{"compound": "Sr2IrO3", "space_group": "Immm", "method": "r2SCAN", "shear modulus G [GPa]": 68, "tensile modulus [GPa]": 172}
{"compound": "ordered Mg0.5Hg0.5F2", "space_group": "P21/c, #14", "method": "r2SCAN+rVV10", "cell volume per atom [Å³/atom]": 12.3}
{"compound": "ordered Cd0.75Zn0.25Te", "space_group": "I-42m, #121", "method": "HSE06 with spin-orbit coupling where it matters, at 300 K", "density of states effective mass of holes calculated with the HSE06 hybrid functional [mₑ]": 0.69}
{"compound": "CdCaO2", "space_group": "P4/mmm, #123", "method": "HSE06", "calculated band gap E_g [eV]": 1.79, "measured": "Cd0.5Ca0.5O (alloy, Fm-3m): optical gap 2.83 eV"}